Calculated properties

Crystal  Space group  Functional  Remark  Result  observed
Cr2S2BrCl  No. 25  r2SCAN+rVV10  -  largest atomic moment 2.77 μB; magnetisation 0.55 T; lead of parallel spins over the best other order 0.0 meV per magnetic atom  -
chromic fluoride  No. 227  r2SCAN+U  -  largest atomic moment 2.40 μB; magnetisation 0.00 T; lead of parallel spins over the best other order -8 meV per magnetic atom  CrF3 (R-3c): ordered moment 3 μB (for Cr, 4.2 K)
V4Mn2O13  No. 2  r2SCAN+U  -  largest atomic moment 3.21 μB; magnetisation 0.00 T; lead of parallel spins over the best other order -5 meV per magnetic atom  -
FeAsO4  P3121  r²SCAN  -  largest atomic moment 3.73 μB; magnetisation 0.00 T; lead of parallel spins over the best other order -22 meV per magnetic atom  FeAsO4 (P21/c): ordered moment 4.01 μB (for Fe, 4.2 K, time-of-flight neutron powder diffraction)
MnHfB2O6  No. 5  r2SCAN+U  -  largest atomic moment 4.21 μB; magnetisation 0.00 T; lead of parallel spins over the best other order -13 meV per magnetic atom  -
CoTeSe  Pmn21  r²SCAN  -  largest atomic moment 1.16 μB; magnetisation 0.20 T; size of the spin polarisation at Fermi level 100 %; lead of parallel spins over the best other order 69 meV per magnetic atom  -
RhNiCr  No. 99  r²SCAN  -  largest atomic moment 2.80 μB; magnetisation 0.00 T; size of the spin polarisation at Fermi level 0.0 %; lead of parallel spins over the best other order -261 meV per magnetic atom  -
Al2MnBeO6  No. 2  r²SCAN  -  largest atomic moment 2.49 μB; magnetisation 0.00 T; lead of parallel spins over the best other order -5 meV per magnetic atom  -
CoKO2  No. 122  r2SCAN+rVV10  -  largest atomic moment 2.53 μB; magnetisation 0.00 T; lead of parallel spins over the best other order -327 meV per magnetic atom  -
Mn7Cl12  No. 148  r²SCAN  -  largest atomic moment 4.44 μB; magnetisation 0.00 T; lead of parallel spins over the best other order -69 meV per magnetic atom  -
Co3CrO4(OH)4  P-1  r2SCAN+rVV10  -  largest atomic moment 2.34 μB; magnetisation 0.00 T; lead of parallel spins over the best other order -9 meV per magnetic atom  -
LiVF3  R3c  GGA-PBE  -  largest atomic moment 2.25 μB; magnetisation 0.62 T; lead of parallel spins over the best other order 2.5 meV per magnetic atom  -
MnBiF8  No. 12  r2SCAN+U  -  largest atomic moment 3.15 μB; magnetisation 0.00 T; lead of parallel spins over the best other order -8.1 meV per magnetic atom  -
FeOCl·H2O  No. 2  r2SCAN+rVV10  -  largest atomic moment 3.80 μB; magnetisation 0.00 T; lead of parallel spins over the best other order -64 meV per magnetic atom  -
MnPSe3  R-3  r2SCAN+rVV10  -  largest atomic moment 4.39 μB; magnetisation 0.00 T; lead of parallel spins over the best other order -45 meV per magnetic atom  ordered moment 3.6 μB (for Mn, 1.5 K, neutron powder diffraction)
Cs2Ti2As2O  C2/m  r²SCAN  the magnetic order is undecided  largest atomic moment 0.57 μB; magnetisation 0.00 T; size of the spin polarisation at Fermi level 0.0 %; lead of parallel spins over the best other order -2 meV per magnetic atom  -
CrAl2FeO6  No. 7  r2SCAN+U  -  largest atomic moment 3.91 μB; magnetisation 0.00 T; lead of parallel spins over the best other order -68 meV per magnetic atom  -
Sr3LaCo3O9  P-6m2  r2SCAN+U  -  largest atomic moment 2.91 μB; magnetisation 0.00 T; lead of parallel spins over the best other order -9 meV per magnetic atom  -
Fe3W7N12  C2/m  r²SCAN  the magnetic order is undecided  largest atomic moment 3.38 μB; magnetisation 0.61 T; size of the spin polarisation at Fermi level 80 %  -
OsRuBaO6  No. 188  r²SCAN  -  largest atomic moment 1.28 μB; magnetisation 0.00 T  -
RuK6As4  No. 186  r²SCAN  -  largest atomic moment 0.90 μB; magnetisation 0.00 T; lead of parallel spins over the best other order -8.6 meV per magnetic atom  -
AlMnSb2O6  No. 2  r2SCAN+rVV10  -  largest atomic moment 3.20 μB; magnetisation 0.00 T; lead of parallel spins over the best other order -26 meV per magnetic atom  -
Rh2UGe2  No. 129  r²SCAN  -  largest atomic moment 2.45 μB; magnetisation 0.00 T; size of the spin polarisation at Fermi level 0.0 %; lead of parallel spins over the best other order -32 meV per magnetic atom  -
silver chromium dioxide  No. 12  GGA-PBEsol  -  largest atomic moment 2.23 μB; magnetisation 0.00 T; lead of parallel spins over the best other order -59 meV per magnetic atom  -